SevenNet-0 (machine-learned potential) gives Pd8Fe (I4/mmm) a bulk modulus of 157 GPa.

PET-OMAD-S+D3(BJ) (machine-learned potential) gives Ba4AsTe2Br (I4/mmm) (at the lattice parameters of Ba4SbTe2Br) a bulk modulus of 28 GPa.

r²SCAN gives PrAgAl3 (I4mm) a bulk modulus of 76 GPa.

r²SCAN gives Ga3Ir2Fe (P4/mmm) a bulk modulus of 234 GPa.

SevenNet-l3i5 (machine-learned potential) gives InNi6Mn (P4/mmm) a bulk modulus of 154 GPa.

MACE-MPA-0 (machine-learned potential) gives FeMn4Ge (Cmmm) a bulk modulus of 187 GPa.

r²SCAN gives MgSb2O6 (P-42_1m) a bulk modulus of 173 GPa.

r²SCAN predicts that PdCa8 (Fm-3m) has a bulk modulus of 20 GPa.

BEEF-vdW predicts that SnFeBe4 (F-43m) has a bulk modulus of 144 GPa.

HSE03 predicts that L12 TiAl3 (Pm-3m) has a bulk modulus of 114 GPa. As measured, TiAl3 (I4/mmm) has a bulk modulus of 97 GPa (ultrasonic pulse echo).

vdW-DF-C09 predicts that Ba2CdO3 (I4/mmm) (on the lattice of Sr2CdO3) has a bulk modulus of 161 GPa.

GGA-PBEsol gives InNbTaB (P-3m1) (at the lattice parameters of TaNbInC) a bulk modulus of 199 GPa.